Formula, Symmetry, System, measured, Method, Remark, Result
monoclinic IrPtGeSi, Pm, -, -, PBEsol, -, mean bond length between the Ir site and its 10 nearest neighbours 2.660 angstrom
rhombohedral Al2In2SbAs3, R3m, -, -, PBE, doubtful: the gap is so narrow that the bands may be inverted, orientationally averaged effective hole mass (harmonic average) 0.094 m_e
orthorhombic BiSbO4, Cmmm, +1.6% (001) biaxial strain, "unstrained BiSbO4 (C2/c): volume 12.86 Å³/atom (293 K, diffraction)", MACE-MPA-0 (machine-learned potential), -, volume per atom 15.1 Å³/atom
monoclinic Lu2Si2O7, C2/m, -, "volume 12.51 Å³/atom (293 K, diffraction)", PBEsol, -, volume per atom 12.5 Å³/atom
hexagonal BN, P-6m2, +2% (0001) biaxial strain, -, LDA, -, softest optical mode frequency at q = 0 (negative if unstable) 45.01 1/cm
trigonal AlScInN3, P3m1, -, -, PET-MAD-S 1.6 (machine-learned potential), -, G_VRH 134.1 GPa; isotropic Young's modulus in the Voigt–Reuss–Hill (VRH) scheme 333.6 GPa; C11 418.1 GPa; C12 138.9 GPa; C13 94.93 GPa; C33 461.4 GPa
orthorhombic ordered W0.5Mo0.5O3, Pmm2, +1.5% axial strain in the [001] direction, -, PBEsol, -, lattice parameter a 3.759 angstrom; lattice parameter b 7.469 angstrom; lattice constant c 4.012 angstrom; theoretical density 5.540 g cm⁻³; mean nearest-neighbour distance 1.814 angstrom; smallest first-neighbour distance of tungsten 1.759 angstrom
hexagonal In3PAs2, P63mc, -, -, GFN1-xTB (tight binding), -, C44 13.17 GPa; Poisson's ratio (Hill) 0.370; calculated Vickers hardness (empirical relation) 2.482 GPa; longitudinal acoustic velocity (polycrystalline average) 3.886 km s⁻¹; transverse sound velocity v_t of the polycrystalline aggregate 1.764 km s⁻¹; Θ_D (elastic) 196.1 K
Zr4TiN5, C2/m, "+3% biaxial strain in the (001) plane, other dimensions held", -, PET-OMat-S (machine-learned potential), -, strain energy E_s 34.18 meV atom⁻¹; mean in-plane stress (negative in compression) 14.54 GPa
Ti2VS2Se4, P3m1, +1.5% uniaxial strain along [1-100], -, LDA, -, density of states N(E) averaged over approximately E_F ± 0.2 eV 0.445 states/eV per atom; spin polarization P close to the Fermi level 8.54 %; largest single-site spin moment (m_max) 0.796 μ_B
monoclinic Sn5MgO6, Cm, -, -, PBE, -, mean bond length between the Mg site and its 4 nearest neighbours 2.007 angstrom
trigonal Ti3CaBa2O9, P-3m1, -, -, MACE-MPA-0+D3(BJ) (machine-learned potential), without LO-TO splitting, top zone-centre optical mode 791 1/cm
monoclinic Si2GeN4, P21/m, -, -, PBE+D3(BJ), -, orientationally averaged effective hole mass (harmonic average) 1.141 m_e
hexagonal InCd, P-6m2, -, -, PBE, -, density of states N(E) averaged over approximately E_F ± 0.2 eV 0.450 states/eV per atom; average electron speed at the Fermi level 12.63 10⁵ m/s
trigonal AlCuAg, P3m1, at p = 6 GPa, -, LDA, -, density of states N(E) averaged over approximately E_F ± 0.2 eV 0.288 states/eV per atom; average electron speed at the Fermi level 9.263 10⁵ m/s
hexagonal ReBaH9, P63/mmc, -, -, HSE06@PBE, -, computed band gap 4.96 eV
cubic TiZrPb2O6, Fm-3m, -, -, r2SCAN, -, volume per atom 13.2 Å³/atom
rhombohedral GaInO3, R3c, -3% (11-20) biaxial strain, "unstrained GaInO3 (β-Ga2O3 type, C2/m): band gap 3.3 eV (approximate)", GLLB-SC, -, computed band gap 3.53 eV
Rb2NaAlF6, Fm-3m, on the lattice of K2NaAlF6, -, r2SCAN, -, conduction-band effective mass 0.48 m_e
tetragonal AgKO, I4/mmm, -, "a = 9.925, c = 5.458 Å; AgKO (tetragonal, I-4): density 4.01 g/cm³ (directly measured density)", PBE, -, theoretical density 3.904 g cm⁻³; mean nearest-neighbour distance 2.292 angstrom; lattice parameter a 9.992 angstrom; lattice constant c 5.554 angstrom; mean bond length between the K site and its 4 nearest neighbours 2.762 angstrom
hexagonal ReB2, P63/mmc, -1% uniaxial strain along [1-100], -, LDA, -, density of states N(E) averaged over approximately E_F ± 0.2 eV 0.215 states/eV per atom
GaVS2Se2, P2/m, -, -, PBEsol, -, net spin moment 0.07 μB/atom
4H-SiC, -, "initially P63mc, polymorph 2", formation enthalpy -66.6 kJ/mol (4H), WC, doubtful: it includes the strain energy of another functional's geometry, enthalpy of formation -0.26 eV atom⁻¹
tetragonal BaK3Se2Br, P4/mmm, -, -, PBEsol, -, enthalpy of formation -1.47 eV atom⁻¹
orthorhombic ZnSiN2, Pna21, -3% uniaxial strain along [010], -, PBEsol, -, computed E_g (direct) 3.648 eV
tetragonal Zr2FePbO6, P4/mmm, -, -, MACE-MPA-0 (machine-learned potential), -, volume per atom 14.6 Å³/atom
monoclinic ordered WSe0.75Te1.25, Pm, +1% (001) biaxial strain, -, LDA, -, density of states N(E) averaged over approximately E_F ± 0.4 eV 0.278 states/eV per atom
In3AlSb4, Cm, +1% biaxial strain in the (010) plane, -, PBEsol, -, strain energy E_s 1.615 meV atom⁻¹; mean in-plane stress (negative in compression) 0.804 GPa
monoclinic NbLaBa2O6, C2/m, -, volume 16.10 Å³/atom (diffraction), SevenNet-l3i5 (machine-learned potential), -, volume per atom 16.7 Å³/atom
In3GaN3As, P3m1, +1.5% shear strain between [0001] and [11-20], -, GFN1-xTB (tight binding), -, softest optical mode frequency at q = 0 (negative if unstable) 23.32 1/cm
Janus SnSSe, -, +1.2% axial strain in the [11-20] direction, -, GW (G0W0 from PBE), -, computed E_g (direct) 1.671 eV
tetragonal Co2IrRu, P4/mmm, -, -, PET-OMat-S (machine-learned potential), -, softest optical mode frequency at q = 0 (negative if unstable) 133.6 1/cm